DFT-PBE gives MnFe3N in P4/mmm a magnetization M of 1.65 μB/atom. PBEsol+U predicts that AgInO8W2 in I-4, #82 has an average electron effective mass of 0.74 m_e. DFT-PBE gives a freestanding sheet of ordered Sb2Se2.5S0.5 (in-plane uniaxial ε = +1.6%, ⊥ shortest lattice translation) an average electron effective mass of 0.22 m_e. DFT-PBE gives a freestanding sheet of As2Se3 (in the As2S3 lattice) an average electron effective mass of 0.93 m_e. Experimentally, unstrained GeO2 (rutile, P42/mnm) has a band gap of 4.68 eV (10 K, optical absorption). HSE06@PBE predicts that rutile GeO2 in P4_2/mnm, #136 (ε = +2% along [001], all other strain components zero) has a calculated E_g of 3.07 eV. DFT-PBE predicts that La3FeAl2O9 in P4/mmm (+3% uniaxial strain along [001]) has an a-axis lattice constant of 3.796 Å, a lattice constant c of 11.87 Å, a volumetric mass density of 6.510 g/cm3, an average nearest-neighbor distance ⟨d_NN⟩ of 2.059 Å, a minimum first-shell coordination distance d_min of O of 1.898 Å and a largest O–ligand distance in the first coordination shell of 2.097 Å. DFT-r2SCAN gives AgInO6Si2 in I-42m, #121 (under 12 GPa) a cell volume per atom of 8.8 Å³ per atom. DFT-PBE gives ordered Hf0.25Zr0.5Ti0.25O2 in P-4m2, #115 (under 16 GPa) an a-axis lattice constant of 3.496 Å, a lattice constant c of 10.12 Å, a volumetric mass density of 7.211 g/cm3, an average nearest-neighbor distance ⟨d_NN⟩ of 2.022 Å, a minimum first-shell coordination distance d_min of Zr of 2.032 Å and a largest Zr–ligand distance in the first coordination shell of 2.043 Å.